Calculations on Mg2Tm3Li5N6 (No. 12) with r2SCAN yield a density of 6.40 g/cc.

Calculations on NbIBr3 (No. 5) with r2SCAN+rVV10 yield a ΔEf of -0.92 eV/atom.

Calculations on TiRuIrO6 (P42nm) with r2SCAN yield a B0 of 265 GPa.

With r2SCAN+D4, we obtain for CuBr-IV (No. 129) a V/N of 21.6 Å3/atom. Experimentally, CuBr (F-43m) has a volume of 23.03 Å³/atom (diffraction).

Calculations on SrK2Te2 (No. 164) with HSE06 yield a computed energy gap of 2.91 eV.

With r2SCAN+rVV10, we obtain for TaTe2 (No. 160) a computed energy gap of 0.00 eV. In the lab, TaTe2 (C2/m) shows a band gap of 0 eV (metallic, no gap).

With r2SCAN+U, we obtain for CoRb3O3Br (No. 2) a density of 3.88 g/cc.

Calculations on Nb4O9I2 (Imm2) with r2SCAN yield a net magnetization of 0.00 μ_B/atom.